DFT results

Task: estimate the DFT-PBEsol result for ilmenite MgSnO3 ((0001) in-plane biaxial strain of -1.5%).
Answer: volume per atom 11 Å3/atom

Task: estimate the DFT-PBEsol result for Sr2HfZrO6 (Pmm2) (on the lattice of Sr2HfTiO6) (remark: doubtful).
Answer: harmonic mean of the directional hole effective masses 1.273 m_0

Q: What does DFT-PBEsol give for YBi2 (Cmce)?
A: The formation energy from the elements is -0.6 eV per atom.

Task: estimate the WC result for TiTaN2 (P-6m2) (at 2 GPa).
Answer: density of electronic states g(E) within roughly 0.2 eV on either side of the Fermi level 0.425 states/eV per atom and mean Fermi velocity ⟨v_F⟩ 3.967 10⁵ m/s

Q: What does PET-OMat-S (machine-learned potential) give for NbTiSi4 (Amm2)?
A: The volume per atom is 15 Å3/atom.

Task: estimate the DFT-PBEsol result for MnCoS (F-43m).
Answer: wavenumber of the lowest-lying optical phonon at the Brillouin zone centre (negative if imaginary) 220.4 cm^-1

Task: estimate the DFT-r2SCAN result for HfTi2V3N6 (C2/m) (uniaxial strain ∥ [001]: -2%).
Answer: density of electronic states g(E) within roughly 0.4 eV on either side of the Fermi level 0.545 states/eV per atom, strain-induced change in total energy 6.840 meV atom⁻¹ and stress along the uniaxial loading direction (positive for tension) -11.64 GPa

Task: estimate the DFT (LDA) result for Al2SeS (Pmn21).
Answer: calculated band gap E_g 1.7 eV

Q: What does MS2 give for M-type LuTaO4 (remark: doubtful: it includes the strain energy of another functional's geometry)?
A: The energy relative to the P2/c phase is 0.67 meV atom⁻¹.

Task: estimate the DFT-r2SCAN result for trirutile-type MgTa2O6 (remark: doubtful: it includes the strain energy of another functional's geometry).
Answer: formation energy from the elements -3.2 eV per atom

Task: estimate the DFT-PBEsol result for Y2Sc3N5 (C2/m) (+3% uniaxial strain along [100]).
Answer: strain-induced change in total energy 11.36 meV atom⁻¹ and stress along the uniaxial loading direction (positive for tension) 10.06 GPa

Q: What does DFT-PBEsol give for MnZnTe2 (P-4m2) (-0.75% biaxial strain in the (001) plane)?
A: The lattice parameter a is 4.253 Å, the lattice constant c is 6.250 Å, the mass per unit volume is 5.517 g/cm3, the average nearest-neighbor distance is 2.633 Å, the shortest Te–X distance (X in the first shell) is 2.627 Å and the maximum distance from Te to its first-shell neighbors is 2.650 Å.

Q: What does DFT-PBEsol give for Hf2ZrC3 (I4/mmm)?
A: The lattice parameter a is 3.272 Å, the lattice constant c is 13.88 Å, the mass per unit volume is 10.82 g/cm3 and the average nearest-neighbor distance is 2.300 Å.

Task: estimate the PBE+D3(BJ) result for Ca2F3Cl (R3m) (at 2 GPa).
Answer: calculated lowest direct bandgap 6.087 eV

Q: What does GFN1-xTB (tight binding) give for LiAg3Cl2Br2 (P4mm)?
A: The wavenumber of the lowest-lying optical phonon at the Brillouin zone centre (negative if imaginary) is -70.16 cm^-1.

Task: estimate the DFT-PBE result for LiMnO2 (P2/c).
Answer: shortest Li–X distance (X in the first shell) 2.050 Å and maximum distance from Li to its first-shell neighbors 2.350 Å

Q: What does DFT-r2SCAN give for C15 CaAl2 (Fd-3m)?
A: The mass per unit volume is 2.458 g/cm3, the average nearest-neighbor distance is 2.984 Å, the lattice parameter a is 7.980 Å and the closest interatomic contact involving aluminum is 2.821 Å.
Experiment gives it a density of 2.405 g/cm³ (X-ray density) and a = 8.02 Å (C15 Laves).

Q: What does SevenNet-l3i5 (machine-learned potential) give for GaAlP2 (Pmc21) (+2.4% uniaxial strain along [001], other dimensions held)?
A: The strain-induced change in total energy is 6.063 meV atom⁻¹ and the stress along the uniaxial loading direction (positive for tension) is 3.832 GPa.

Q: What does MACE-MPA-0 (machine-learned potential) give for TiIrO4 (Cmmm) (uniaxial strain ∥ [001]: +2%) (remark: without LO-TO splitting)?
A: The top zone-centre optical mode is 671 cm^-1.

Task: estimate the PBEsol+D3 result for α-BeCl2 ((001) in-plane biaxial strain of +1.2%).
Answer: electron effective mass m* 0.38 m_0

Q: What does DFT-PBE give for Fe8Ni15C6 (Fm-3m)?
A: The formation energy from the elements is 0.1 eV per atom.

Task: estimate the DFT-PBEsol result for ThSi (P63/mmc) (uniaxial strain ∥ [0001]: +1.5%) (remark: without LO-TO splitting).
Answer: top zone-centre optical mode 264 cm^-1

Task: estimate the DFT-r2SCAN result for MgHfTiO5 (Amm2) (remark: doubtful: it includes the strain energy of another functional's geometry).
Answer: formation energy from the elements -3.4 eV per atom

Task: estimate the DFT-PBEsol result for La2Sc2Si3 (P-6m2).
Answer: lattice parameter a 4.480 Å, lattice constant c 11.31 Å, mass per unit volume 3.817 g/cm3 and average nearest-neighbor distance 2.677 Å

Task: estimate the rev-vdW-DF2 result for VSeTe (P-6m2).
Answer: density of electronic states g(E) within roughly 0.2 eV on either side of the Fermi level 0.687 states/eV per atom, spin polarization P close to the Fermi level -24.11 % and maximum local spin moment 0.806 μB

Task: estimate the PBE+D3 result for tetragonal LaOF (P4/nmm).
Answer: volume per atom 16 Å3/atom
As measured, LaOF (P4/nmm) has a volume of 16.32 Å³/atom (diffraction).

Task: estimate the MACE-MPA-0 (machine-learned potential) result for ZnCNi3 (Pm-3m) (remark: without LO-TO splitting).
Answer: top zone-centre optical mode 531 cm^-1

Q: What does DFT-PBEsol give for MgNb2O6 (P42/mnm) (-1.5% biaxial strain in the (001) plane) (remark: doubtful: the k-points may have missed a band edge, or a crossing of bands)?
A: The electron effective mass m* is 1.27 m_0.

Q: What does Stillinger-Weber (force field) give for a nanosheet of MoSe2 (uniaxial ΔL/L_0 = +1.2% along the in-plane direction orthogonal to a shortest lattice vector)?
A: The strain-induced change in total energy is 1.451 meV atom⁻¹ and the σ_2D (uniaxial, tensile positive) is 1.221 N/m.

Task: estimate the DFT-HSE06 result for Sc4AlN5 (I4/mmm).
Answer: calculated band gap E_g 1.1 eV

Task: estimate the HSE06@PBE result for cristobalite-type BPO4 (I-4) ((001) in-plane biaxial strain of -1.6%).
Answer: calculated lowest direct bandgap 9.776 eV

Q: What does PBE+D3(BJ) give for gray selenium (Se) (uniaxial strain ∥ [11-20]: -1.5%)?
A: The volume per atom is 24 Å3/atom.
Experiment gives unstrained Se (P3121) a volume of 27.26 Å³/atom (diffraction).